We ran GGA-PBEsol on a (010) slab of orthorhombic HfZrNbN3 in #44 (thickness t = 8.9 Å) and found that its average nearest-neighbor distance ⟨dNN⟩ is 2.182 Å, its distance between the top and bottom atomic planes of the slab is 6.991 Å and its minimum interatomic distance is 2.121 Å.
When cubic thorium hexaboride in #221 is calculated with GGA-PBEsol, the V/N is 10 Å³/atom. Experiment gives it a volume of 9.80 Å³/atom (diffraction).
We ran rigid-ion Morse (force field) on a (100) slab of monoclinic Mg3Zn2O5 in #12 (thickness t = 8.7 Å) and found that its specific surface energy is 2.8 J/m^2.
We ran PBE0@PBE on a free-standing 2D crystal of rhombohedral Sb2SeTe2 in #160 (2 layers thick) (remark: doubtful) and found that its ionization potential is 4.8 eV.